Computed values

| Formula | Symmetry | Case | Functional | Remark | Result | experiment |
|---|---|---|---|---|---|---|
| In6ZrLi | P4/mmm | - | optB88-vdW | - | density of states within about 0.2 eV of the Fermi level 0.423 states/eV per atom | - |
| BaHBrCl | Pm | - | DFT-r2SCAN | doubtful | mean electron effective mass 0.60 m_e | - |
| AlZn2LiS4 | I-42m | - | DSH | - | calculated band gap 4.89 eV | - |
| Pd2YAl | P4/mmm | on the lattice of MgYPd2 | DFT-PBEsol | - | resistivity times mean free path, ρλ (in the basal plane) 10.09 10⁻¹⁶ Ω m²; resistivity times mean free path, ρλ (along c) 10.03 10⁻¹⁶ Ω m² | - |
| AlCu2 | Fm-3m | - | DFT-PBEsol | - | density of states within about 0.2 eV of the Fermi level 0.390 states/eV per atom; mean Fermi velocity 11.00 10⁵ m/s | - |
| OsSrLi2O6 | Fm-3m | - | WC | - | calculated band gap 0.78 eV | - |
| ScRbC2O6 | R-3 | - | r2SCAN+D3(BJ) | - | static dielectric constant 7.8 | - |
| Al3Cu3Ag2 | R32 | - | r2SCAN+SOC | - | density of states within about 0.2 eV of the Fermi level 0.298 states/eV per atom | - |
| Sc4PAs3 | Cmmm | - | DFT-HSE06 | - | volume 20.0 Å³/atom | - |
| LuSr2AsO6 | Fm-3m | - | DFT-PBEsol | - | shear modulus (Hill average) 90.88 GPa; Young's modulus (Hill average) 229.5 GPa; elastic constant C11 320.5 GPa; elastic constant C12 81.81 GPa; elastic constant C44 75.65 GPa; highest zone-centre vibration of the computed cell 803.7 cm⁻¹ | - |
| CdAg2SiSeTe3 | Cm | - | DFT-r2SCAN | - | lowest optical phonon at the zone centre (negative if imaginary) 27.72 cm⁻¹ | - |
| Al2ZnAgBa | Imm2 | - | DFT-PBEsol | - | density of states within about 0.2 eV of the Fermi level 0.661 states/eV per atom; shear modulus (Hill average) 21.74 GPa; Young's modulus (Hill average) 57.69 GPa; Drude plasma energy (mean over directions) 4.531 eV; resistivity times mean free path, ρλ (mean over directions) 13.38 10⁻¹⁶ Ω m²; Poisson's ratio (Hill average) 0.327 | - |
| Ge2Si3C2 | R3m | at 2 GPa | GFN1-xTB (tight binding) | - | calculated band gap 0.00 eV | - |
| AlFe2B2 MAB phase | - | - | DFT-HSE06 | - | net magnetic moment 0.62 μB/atom | saturation moment per atom = 0.5 μB (orthorhombic AlFe2B2 type, powder, SQUID magnetometry) |
| AlWTi | I4mm | - | DFT (LDA) | - | density of states within about 0.2 eV of the Fermi level 1.040 states/eV per atom; mean Fermi velocity 2.392 10⁵ m/s | - |
| La3YO | Pm-3m | - | DFT-HSE06 | without LO-TO splitting | highest zone-center phonon frequency 262 cm-1 | - |